Lu3AgGa2 (P4/mmm) by PBEsol -> volume per atom 20.8 A^3/atom
Sn3Ge8Si (P3m1) by HISS -> volume per atom 25.0 A^3/atom
ZrPd2O6 (P-31m) by WC -> harmonic mean of the directional hole effective masses 1.394 m0
NaIn2I3 (Immm), -4.5% biaxial strain in the (010) plane by r2SCAN -> calculated lowest direct bandgap 1.928 eV
Sn2Pb2CGe3 (Pmm2) by r2SCAN -> Debye temperature (elastic) 226.7 K
LiMgHgSb (F-43m) by HSE06 -> volume per atom 21.9 A^3/atom
α-ThSi2-type LaGe2 (I41/amd) by PBEsol -> volume per atom 23.3 A^3/atom
Li2CoSnS4 (I-42m) by PBEsol+DMFT -> max. long-lived d moment (PM state) 2.807 μB, highest instantaneous on-site magnetic moment of the d electrons 2.853 μB
HfMoSn2S8 (C2/m) by r2SCAN+SOC -> volume per atom 23.1 A^3/atom
Cd2Mg2S3Se (Pmm2) by PET-MAD-S 1.6 (machine-learned potential) -> volume per atom 24.8 A^3/atom
Al2PAs (Pmc2_1), P = 6 GPa by r2SCAN -> cell parameter a 3.850 Å, unit-cell edge length b 6.666 Å, c 6.333 Å, ρ_calc 3.267 g/cc, ⟨dNN⟩ 2.342 Å, minimum first-shell distance around Al 2.323 Å
NbW2 (Fd-3m) by r2SCAN+rVV10 -> volume per atom 17.3 A^3/atom
ZrV2GaN (Cmcm) by PBEsol -> bulk modulus B 165 GPa
Sc4Au6LiCu (I4mm) by SevenNet-0 (machine-learned potential) -> G_Hill 23.54 GPa, E_Hill 65.70 GPa, c11 139.3 GPa, c12 74.26 GPa, c13 94.44 GPa, c33 143.7 GPa
Cu3Au-type CrPt3, +2.25% isotropic strain within the (110) plane by HSE06 -> volume per atom 15.2 A^3/atom [expt.: unstrained CrPt3 (Pm-3m): volume 14.52 Å³/atom (diffraction)]
ScSbO4 (P2_1/c) by PBEsol -> conduction-band effective mass 0.46 m0